Calculated properties

Q: What does PBEsol give for the Ag-Al compound AgAl7 in Pmmm?
A: The crystallographic density Dx is 3.781 g/cm3, the ⟨dNN⟩ is 2.832 Å, the cell length a is 2.838 Å, the cell length b is 3.980 Å, the c is 11.54 Å and the average nearest-neighbor distance at the 12-coordinate Ag site is 2.849 Å.

Q: What does rev-vdW-DF2 give for SnBiGaTe4 in R3m?
A: The crystallographic density Dx is 6.923 g/cm3, the ⟨dNN⟩ is 3.014 Å, the cell length a is 4.312 Å, the c is 40.57 Å and the average nearest-neighbor distance at the 6-coordinate Ga site is 2.967 Å.

Task: estimate the PBE+D3(BJ) result for TaSTe in P-6m2.
Answer: crystallographic density Dx 8.794 g/cm3, ⟨dNN⟩ 2.639 Å, cell length a 3.375 Å, c 13.04 Å and average nearest-neighbor distance at the 6-coordinate Ta site 2.639 Å

Q: What does PBEsol give for cubic AgK2SbCl6?
A: The crystallographic density Dx is 3.011 g/cm3, the ⟨dNN⟩ is 2.831 Å, the cell length a is 10.47 Å and the average nearest-neighbor distance at the 12-coordinate K site is 3.702 Å.

Q: What does PBE give for CuSnAlAs2 (copper tin aluminum arsenide) in Pmmm?
A: The crystallographic density Dx is 5.045 g/cm3, the ⟨dNN⟩ is 2.634 Å, the cell length a is 3.727 Å, the cell length b is 4.313 Å, the c is 7.354 Å and the average nearest-neighbor distance at the 8-coordinate Sn site is 2.879 Å.

Task: estimate the PBE result for Bi2TiAlO6 (bismuth titanium aluminum oxide) in P4/mmm.
Answer: crystallographic density Dx 8.301 g/cm3, ⟨dNN⟩ 2.074 Å, cell length a 3.899 Å, c 7.749 Å and average nearest-neighbor distance at the 6-coordinate Ti site 1.963 Å

Q: What does PBE give for the Sr-Sm-In compound Sr2SmIn in Fm-3m?
A: The crystallographic density Dx is 4.791 g/cm3, the ⟨dNN⟩ is 3.673 Å, the cell length a is 8.484 Å and the average nearest-neighbor distance at the 8-coordinate Sm site is 3.673 Å.

Q: What does PBE give for CdAs2O6 in P-31m?
A: The crystallographic density Dx is 5.673 g/cm3, the ⟨dNN⟩ is 1.921 Å, the cell length a is 4.928 Å, the c is 4.985 Å and the average nearest-neighbor distance at the 6-coordinate Cd site is 2.353 Å.
Experimentally, CdAs2O6 (P-31m) has a = 4.827, c = 4.866 Å (293 K, diffraction).

Q: What does PBEsol give for the Ru-Fe-Pb compound RuFe3Pb4 in R3?
A: The crystallographic density Dx is 12.12 g/cm3, the ⟨dNN⟩ is 2.635 Å, the cell length a is 7.370 Å, the c is 9.592 Å and the average nearest-neighbor distance at the 13-coordinate Pb site is 3.073 Å.

Task: estimate the r2SCAN result for NbAl3 in I4/mmm.
Answer: crystallographic density Dx 4.601 g/cm3, ⟨dNN⟩ 2.743 Å, cell length a 3.880 Å, c 16.67 Å and average nearest-neighbor distance at the 12-coordinate Nb site 2.813 Å
Measurements on it find a = 5.438, c = 8.601 Å (tetragonal). Measurements on NbAl3 (DO22, I4/mmm) find a density of 4.5 g/cm³ (approximate).

Task: estimate the PBEsol result for In2PAs in F-43m (biaxial ε∥ = -1.6%, (001) plane).
Answer: crystallographic density Dx 5.309 g/cm3, ⟨dNN⟩ 2.558 Å, minimum distance from As to its nearest neighbors 2.585 Å, maximum first-shell bond length around arsenic 2.605 Å and lattice strain perpendicular to the (001) planes 1.767 %

Q: What does PBEsol give for PbCl2 in Fm-3m (-1.5% uniaxial strain along [110])?
A: The crystallographic density Dx is 5.580 g/cm3, the ⟨dNN⟩ is 2.982 Å, the minimum distance from Pb to its nearest neighbors is 2.982 Å, the maximum first-shell bond length around lead is 3.010 Å and the ⟨ε⊥⟩ is 0.602 %.
In the lab, unstrained PbCl2 (cotunnite, Pnma) shows a density of 5.8 g/cm³.

Q: What does PBE+D3(BJ) give for AsNbSe2Te2 in P-6m2?
A: The crystallographic density Dx is 6.811 g/cm3, the ⟨dNN⟩ is 2.730 Å, the cell length a is 3.494 Å, the c is 13.39 Å and the average nearest-neighbor distance at the 12-coordinate As site is 3.173 Å.

Q: What does PBEsol give for TaRuO4 (tantalum ruthenium oxide) in Cmmm?
A: The crystallographic density Dx is 8.631 g/cm3, the ⟨dNN⟩ is 1.997 Å, the cell length a is 6.490 Å, the cell length b is 6.600 Å, the c is 3.108 Å and the average nearest-neighbor distance at the 6-coordinate Ru site is 2.008 Å.

Q: What does rev-vdW-DF2 give for Cd2Si2As3I3 in Cm?
A: The crystallographic density Dx is 5.482 g/cm3, the ⟨dNN⟩ is 2.683 Å, the cell length a is 20.94 Å, the cell length b is 3.833 Å, the c is 6.799 Å and the conventional-cell β is 100.3 deg.

Q: What does PBE give for TiZrO4 in P-4m2?
A: The crystallographic density Dx is 5.173 g/cm3, the ⟨dNN⟩ is 1.989 Å, the cell length a is 3.514 Å, the c is 5.280 Å and the average nearest-neighbor distance at the 4-coordinate Ti site is 1.960 Å.
Experiment gives TiZrO4 (orthorhombic, Pbcn) a density of 5.06 g/cm³.